hybrid DFT (HSE06) gives a (100) slab of Cu5Au (Cmmm, orthorhombic) (7.3 Å thick film) (remark: doubtful: the k-mesh, or the interpolation on it, may be too coarse) an electronic density of states near the Fermi level (within about 0.2 eV) of 0.321 states/eV per atom.
hybrid DFT (HSE06) predicts that a neutral Pd interstitial in Pd2Te3 (R-3m) (35-atom cell, Pd-rich) (remark: doubtful: it includes the strain energy of another functional's geometry) has a defect formation energy of -0.78 eV.
hybrid DFT (HSE06) predicts that a neutral Ta-on-Mo antisite (Ta(Mo)) in MoTa7 (R-3m, rhombohedral) (32 atoms/cell) has an electronic density of states near the Fermi level (within about 0.4 eV) of 0.926 states/eV per atom.
r²SCAN+rVV10 predicts that Ga substituting for Si in KLaSiSe4 (P21) (1 in 4) (remark: doubtful: it includes the strain energy of another functional's geometry) has a substitution energy of 0.90 eV.
SevenNet-l3i5 (machine-learned potential) predicts that PbMgTeSe (P-1, triclinic) has an atomic volume of 28.1 A^3/atom.
DFT (r2SCAN) gives a Sn dopant on an Al site (Sn(Al)) (site 4 of 4) in Al8Mg3Ca (P3m1, trigonal) (sublattice concentration 1/24) a unit cell dimension a of 5.564 Å, a c of 8.753 Å, a mean dopant-site bond length (CN = 12) of 3.047 Å and a ΔV/V (per-atom volumes) of 1.554 %.
DFT (PBEsol) gives AlAgPdHf (F-43m, cubic) an atomic volume of 16.6 A^3/atom.
DFT (r2SCAN) predicts that the (100) surface of Tl2ZnSiTe4 (I-42m) (12.5 Å film) has an E_vac − E_VBM of 5.58 eV.
vdW-DF3-opt2 gives VTaSe5 (Pmn2_1, orthorhombic) a me* of 1.13 mₑ.
DFT (r2SCAN) gives a P dopant on a Se site (P(Se)) (site 4 of 4) in Cd2SeTe (Cm, monoclinic) (sublattice concentration 1/8) a computed maximum gap around the Fermi energy of 0.944 eV and a computed energy gap between occupied and unoccupied states of 0.000 eV.
r²SCAN+D3(BJ) gives a Sb dopant on a Te site (Sb(Te)) (site 2 of 5) in Hg5MgSeTe5 (P1, triclinic) (sublattice concentration 1/15) a substitution energy of 1.05 eV.
HSEsol gives an Au dopant on a Pt site (Au(Pt)) (site 1 of 4) in AgPt2 (P3, trigonal) (sublattice concentration 1/24) an electronic density of states near the Fermi level (within about 0.4 eV) of 0.545 states/eV per atom.
DFT (PBEsol) predicts that a (101) slab of Ga4CuCo5 (P4/mmm, tetragonal) (11.1 Å thick film) has an electronic density of states near the Fermi level (within about 0.2 eV) of 0.798 states/eV per atom, a near-EF spin polarization of -40.26 % and a maximum site-projected spin moment of 1.632 μ_B.
hybrid DFT (HSE06) gives a (100) slab of PbSr4Se5 (I4/m, tetragonal) (4.9 Å thick film) a computed smallest direct gap of 1.551 eV.
DFT (PBEsol) predicts that WV2O6 (P42/mnm) has an electronic density of states near the Fermi level (within about 0.4 eV) of 0.564 states/eV per atom, a near-EF spin polarization of 46.09 % and a maximum site-projected spin moment of 1.286 μ_B. When it is measured, the ordered moment is 0.9 μB (for V, neutron powder diffraction).
QSGW predicts that Al2ScB3N6 (P31m, trigonal) has a computed Eg of 5.59 eV.
PET-OMAD-S (machine-learned potential) predicts that WRh2 (Pnma) has a formation energy of -0.26 eV/atom.
r²SCAN+rVV10 gives a Hf dopant on a Ti site (Hf(Ti)) in GaTi2N MAX phase (sublattice concentration 1/16) an electronic density of states near the Fermi level (within about 0.4 eV) of 0.414 states/eV per atom.
hybrid DFT (HSE06) predicts that MgZnGe2P4 (I-4) has a formation energy of -0.31 eV/atom.
AM05 gives Pd9WMgLi (I4/mmm, tetragonal) an electronic density of states near the Fermi level (within about 0.4 eV) of 0.769 states/eV per atom.
DFT (PBEsol) predicts that a Ni dopant on a Co site (Ni(Co)) in cobalt distannide (CoSn2) (I4/mcm, tetragonal) (sublattice concentration 1/8) has an electronic density of states near the Fermi level (within about 0.4 eV) of 0.516 states/eV per atom.
DFT (PBEsol) predicts that a (10-10) film of MgSc2SnO6 (about 9 Å thick (on the ordered crystal's own axes)) has an electron affinity of 4.04 eV.
HSEsol predicts that PtCoWTi (Pmmm, orthorhombic) has an electronic density of states near the Fermi level (within about 0.4 eV) of 0.617 states/eV per atom.
DFT (PBEsol) predicts that bismuth sulfide (Bi2S3) (P31c, trigonal) has a me* of 0.22 mₑ. In experiments on Bi2S3 (Pnma), the electron mass is 0.76 m_e (polycrystal, 3.4e+19 carriers per cm³, 295 K).